Simulation summary

Crystal	Symmetry	measured	Theory	Remark	ΔE_f [eV/atom]
K2PtCl6-type Cl6Rb2Ti	-	formation enthalpy -1767 kJ/mol	DFT-PBE	-	-1.9
MgZnSe2	Pmn21	-	DFT-PBEsol	-	-0.9
Ga3NPSb	#44	-	MACE-MPA-0 (machine-learned potential)	doubtful: it relaxed to a cell whose proportions differ from the given one's by over 8%	-0.1
BaO4Se	#216	BaO4Se (Pnma): formation enthalpy -280 kcal/mol (298 K)	DFT-PBE	-	-1.5
GaIn3Se4	#156	-	PBE+D3	doubtful: it includes the strain energy of another functional's geometry	-0.5
AgCu2In	#164	-	PET-OMat-S (machine-learned potential)	-	0.2
C15 HfV2	Fd-3m	-	DFT-r2SCAN	-	0.1
AlGa2In3N6	#156	-	DFT-PBE	doubtful: it includes the strain energy of another functional's geometry	-0.3
AlAs4Ga4N	#160	-	DFT-PBE	-	-0.3
O4TaY	#115	O4TaY (M' monoclinic, P2/c): formation enthalpy -2067 kJ/mol (powder, 298 K, oxide melt solution calorimetry with literature oxide enthalpies)	rSCAN	doubtful: it includes the strain energy of another functional's geometry	-3.4
CN2NbZr2	#107	-	DFT-r2SCAN	doubtful: it includes the strain energy of another functional's geometry	-1.4
MoNbS4	#65	-	PET-OMat-S (machine-learned potential)	-	-0.7